PBEsol gives Ca2PAt in R-3m a highest zone-center phonon frequency of the computed cell of 269.9 cm-1.
PBEsol gives MgCN₂ (magnesium cyanamide) in R-3m, no. 166 (-1% uniaxial deformation along [11-20]) a lowest ω_opt(Γ) (< 0 if imaginary) of 254.7 cm-1, a mean κ_lat (T = 300 K) of 22.93 W/(m K), a lattice thermal conductivity perpendicular to the c axis at 300 K of 21.57 W/(m K) and a κl,avg (300 K, no isotope scattering) of 23.60 W/(m K).
PBEsol predicts that LaNiSi₂ in R-3m, no. 166 (using the SrNiSi₂ cell parameters) has a room-temperature resistivity of 20.1 μΩ cm.
r²SCAN gives NaInSnO4 in I-4 an electron band mass of 0.39 m_0.
HSE06 gives F₅Li₂Sc in Immm, no. 71 (at p = 6 GPa) a calculated minimum direct energy gap of 8.671 eV.
HSEsol gives ordered Ga₀.₄Al₀.₆P₀.₆As₀.₄ in R3m, no. 160 (under biaxial strain of -0.5% in the (0001) plane) a calculated band-gap energy of 1.76 eV.
HSE06 predicts that Zr2AuCu in I4/mmm has a formation energy of -0.23 eV per atom.
vdW-DF2 gives Au₂GeTe₄Zn in I-42m, no. 121 a formation energy of -0.15 eV per atom.
LDA+U predicts that CsNdS₂ in P6₃/mmc, no. 194 (at p = 3 GPa) has a largest local spin magnetic moment μ_spin of 2.954 μ_B.
r²SCAN gives ordered Ga₁.₅Al₀.₅NSb in Cmm2, no. 35 (using the Ga₃AlN₂As₂ cell parameters) a mean nearest-neighbor separation of 2.077 angstrom and a mean distance between the antimony site and the 4 closest atoms of 2.486 angstrom.
PBEsol predicts that Ti2TaGe3 in P2/m has a lowest ω_opt(Γ) (< 0 if imaginary) of 28.88 cm-1.
PBEsol gives Be2SnGeSb2As2 in C2 a formation energy of -0.02 eV per atom.
BLYP gives ScAlO₃ (scandium aluminate) in Pmn2₁, no. 31 an atomic volume of 17.2 Å³/atom. When ScAlO3 (Pnma) is measured, the volume is 9.30 Å³/atom (293 K, diffraction).
vdW-DF-C09 gives AuSn in Pnma, no. 62 (remark: doubtful: it relaxed to a cell whose proportions differ from the given one's by over 8%) a near-Fermi-level density of states (DOS, window half-width ≈ 0.2 eV) of 0.416 states/eV per atom.
r²SCAN predicts that AgAuCuS₄Sb in P222, no. 16 (remark: doubtful) has a harmonic mean of the directional hole effective masses of 0.817 m_0.
r²SCAN predicts that CaGe₂NiSi in I4mm, no. 107 has a near-Fermi-level density of states (DOS, window half-width ≈ 0.2 eV) of 0.304 states/eV per atom, an orientationally averaged unscreened plasma frequency of 5.104 eV, an intraband plasma energy for polarisation parallel to the basal plane of 5.384 eV, a Drude ħω_p (c-axis component) of 4.492 eV, a mean ρ0 × λ over crystal directions of 14.62 10⁻¹⁶ Ω m² and an in-plane ρλ product of 13.48 10⁻¹⁶ Ω m².
LDA gives Ge₂LaPt₂Zr in P-3m1, no. 164 a near-Fermi-level density of states (DOS, window half-width ≈ 0.2 eV) of 0.496 states/eV per atom.
optB88-vdW gives HfMo₄Sc in F-43m, no. 216 an isotropic Poisson ratio (VRH) of 0.360, a speed of sound (longitudinal, polycrystalline) of 5.290 km s⁻¹, an isotropic aggregate VS of 2.475 km s⁻¹ and a Debye temperature derived from elastic moduli of 315.9 K.
PET-OMat-S+D3(BJ) (machine-learned potential) gives AsIn₃Te₄Zn in P1, no. 1 an atomic volume of 31.9 Å³/atom.
PBEsol gives AgCdH₆Ir in F-43m, no. 216 a C44 of 2.29 GPa, an isotropic Poisson ratio (VRH) of 0.471, a speed of sound (longitudinal, polycrystalline) of 3.237 km s⁻¹, an isotropic aggregate VS of 0.756 km s⁻¹ and a Debye temperature derived from elastic moduli of 123.8 K.
PBEsol gives MgHgS2 in P-4m2 (remark: without LO-TO splitting) an ω_max(Γ) of 347 cm-1.
r²SCAN gives TaWAu8 in Cmmm (remark: without LO-TO splitting) an ω_max(Γ) of 169 cm-1.
HSE12s predicts that BiMnRu₂ in Immm, no. 71 has a calculated band-gap energy of 0.00 eV.
WC gives CdHgSe2 in P4/mmm (remark: without LO-TO splitting) an ω_max(Γ) of 168 cm-1.
r²SCAN predicts that Ca3AsFBr2 in P4/mmm has a crystallographic density Dx of 3.241 g/cm³, a mean nearest-neighbor separation of 2.831 angstrom, an a of 5.663 angstrom, a unit-cell edge length c of 5.975 angstrom and a mean distance between the fluorine site and the 4 closest atoms of 2.831 angstrom.
r²SCAN gives Cd₃GeN in Pm-3m, no. 221 (using the Mg₃GeN cell parameters) (remark: without LO-TO splitting) an ω_max(Γ) of 613 cm-1.
PBEsol predicts that RhTiZr₂ in P4/mmm, no. 123 has a bulk elastic modulus of 136 GPa.
HSE06 gives LaMgY in Cmcm, no. 63 a calculated band-gap energy of 0.00 eV.
MACE-MPA-0 (machine-learned potential) gives CdHg2ZnTeS3 in Amm2 an atomic volume of 27.5 Å³/atom.
LDA gives Ba2RuTlO6 in Fm-3m (on the lattice of Ba2RuAlO6) a net spin moment of 0.27 μB/atom.
r²SCAN+D3(BJ) predicts that K₂S₄SnSr in I-42m, no. 121 (biaxially strained by -4.5% in the (001) plane, cell otherwise fixed) has an ε(0) of 8.6.
HSE06 predicts that Al₂As₂Cs₂S in C2/m, no. 12 (at p = 6 GPa) has an atomic volume of 25.6 Å³/atom.